Q: What does DFT (PBEsol) give for Mg2Pb3S4Se in Imm2 (+3% (001) biaxial strain, out-of-plane dimension fixed)?
A: The mean electron effective mass is 0.24 electron masses.

Q: What does PBE+U give for Li6CuCrF12 in R-3?
A: The lattice constant a is 8.563 Å and the lattice constant c is 10.08 Å.

Q: What does HSE06@PBE give for SnSi5C6 in P3m1 (+4.5% [0001] uniaxial strain, lateral dimensions fixed)?
A: The calculated band gap is 1.5 eV.

Experiment gives YN (Fm-3m) a volume of 14.50 Å³/atom (diffraction).
Task: estimate the DFT (PBEsol) result for YN in P63/mmc (started as wurtzite).
Answer: volume 17 Å³ per atom